First-principles data

zircon (ZrSiO4) | PBE | V/N: 11.2 Å3/atom [experiment: volume = 10.94 Å³/atom (diffraction)]
defect chalcopyrite In2ZnSe4 | PBE | V/N: 28.4 Å3/atom [experiment: volume = 26.60 Å³/atom (diffraction)]
ordered Hf0.5Zr0.5Si4C5 [Cm, monoclinic] | PET-OMat-S (machine-learned potential) | formation energy per atom: -0.13 eV/atom
ZrSi4GeN8 [I-4, tetragonal], (001) biaxial strain, ε = +1.6% | GFN1-xTB (tight binding) | CBM effective mass: 1.10 m_0
ordered Si2.5Ge0.5C2 [Imm2, orthorhombic], (001) biaxial strain, ε_∥ = -2.25%, ε_⊥ = 0 | PBEsol | DOS within ~0.2 eV of E_F: 0.100 states/eV per atom | strain energy per atom: 17.81 meV per atom | half-trace of the in-plane stress tensor (compression negative): -10.48 GPa
Sn3TiSe8 [P2/m, monoclinic], (100) biaxial strain, ε = +1.5% | vdW-DF2 (remark: doubtful: it relaxed to a cell whose proportions differ from the given one's by over 8%) | V/N: 28.9 Å3/atom
rock-salt MgS [Fm-3m], +3% biaxial strain in the (001) plane | MACE-MPA-0 (machine-learned potential) | strain energy per atom: 12.55 meV per atom | half-trace of the in-plane stress tensor (compression negative): 3.528 GPa
ordered Sn0.8Si0.2Se2 [P-3m1, trigonal] | MACE-MPA-0+D3(BJ) (machine-learned potential) | formation energy per atom: -0.37 eV/atom